Simulation summary

r2SCANh predicts that beta-NaFeO2-type ZnGeN2 has an average volume per atom of 11.3 Å³ per atom. In experiments on it, the volume is 11.40 Å³/atom (diffraction). r2SCAN predicts that PuPtPb (space group F-43m) has a formation energy of -0.73 eV/atom. r2SCAN predicts that orthorhombic Co3 La2 Si5 (space group No. 72) (non-spin-polarized) has a shear modulus of 64 GPa and a Young's modulus E of 167 GPa. r2SCAN gives cubic Cu1 Li1 Na1 Sb1 (space group No. 216) an average volume per atom of 17.7 Å³ per atom. r2SCAN+rVV10 gives MnI2·2H2O (space group Immm) an average volume per atom of 16.6 Å³ per atom. r2SCAN predicts that rhombohedral C1 N1 Ti2 (space group No. 166) has a net magnetization of 0.00 μB/atom. HSE06 gives BaCd2As2 (space group I4/mmm) a theoretical bandgap of 0.44 eV. Experimentally, BaCd2As2 (P-3m1) has a band gap of 0.73 eV (powder, photoluminescence). r2SCAN+rVV10 predicts that orthorhombic Eu1 Ge1 (space group No. 63) has a largest atom-resolved magnetic moment of 6.82 μB, a magnetisation μ_0M of 1.63 T, an abs(P(E_F)) of 83 % and a magnetic energy difference ΔE = E_other − E_FM (lowest-energy other order) of 21 meV per magnetic atom.